According to GFN1-xTB (tight binding), a sheet of GaN (remark: without LO-TO splitting) has a maximum zone-center phonon frequency (no LO-TO splitting) of 542 cm^-1.
At the DFT-PBE level, hexagonal ScN (space group P63/mmc) (input structure in space group P-3m1) shows a K_0 of 188 GPa. When ScN (Fm-3m) is measured, the bulk modulus is 221 GPa (powder, synchrotron XRD in a diamond anvil cell to 53.9 GPa).
At the PBEsol+U level, monoclinic HfZrSi2O8 (space group P2) (remark: doubtful) shows a hole effective mass (harmonic mean over directions) of 1.991 m0.
According to DFT-PBE, orthorhombic CuGaAsF (space group I212121) has a ΔE_f of -0.70 eV atom⁻¹.
At the HSEsol level, tetragonal BaCdSb2 (space group I4/mmm) (ε_biax = -4.5% in the (001) plane) shows a calculated E_g of 0.00 eV.
According to DFT-PBEsol, CdMnTe2 (space group P3m1) (at 1.5 GPa) has a highest spin moment of any atom of 4.134 μ_B.
At the PET-OMat-S (machine-learned potential) level, rhombohedral YZnFeO4 (space group R3m) shows a lowest zone-center optical phonon frequency (negative if imaginary) of 93.40 cm^-1.
According to DFT-PBE, monoclinic InAlS3 (space group C2/m) has a mean atomic volume of 21.4 Å3/atom.
According to HSE06@PBE, monoclinic SnGeSiO6 (space group P2) has a calculated E_g of 4.56 eV.
According to AM05, Hf3Ge3N8 (space group C2) has an electron band mass of 0.68 m0.
According to GFN1-xTB (tight binding), a sheet of Zr2Se3S (+1.5% biaxial strain in its plane) (remark: doubtful) has an electron band mass of 1.16 m0.
At the DFT-PBEsol level, tetragonal Bi2O2S (space group I4/mmm) shows a theoretical density of 9.237 g/cm3, a nearest-neighbor distance averaged over all atoms of 2.477 Å, a lattice parameter along the a axis of 3.816 Å, a lattice parameter c of 11.90 Å and an average distance from the S site to its 20 nearest neighbors of 3.451 Å.
At the vdW-DF-cx level, tetragonal Ba2S3 (space group I41md) shows a hole effective mass (harmonic mean over directions) of 1.201 m0.
At the rev-vdW-DF2 level, AlB3N4 (space group P-6m2) shows a mean atomic volume of 10.7 Å3/atom.
At the WC level, rhombohedral ZrSiO4 (space group R-3m) shows a mean atomic volume of 22.8 Å3/atom. When ZrSiO4 (I41/amd) is measured, the volume is 10.94 Å³/atom (diffraction).
At the DFT-PBE level, orthorhombic FeMnPdNi (space group Pmmm) (under uniaxial strain of +2% in the [010] direction) shows a magnetic moment of 1.88 μ_B/atom.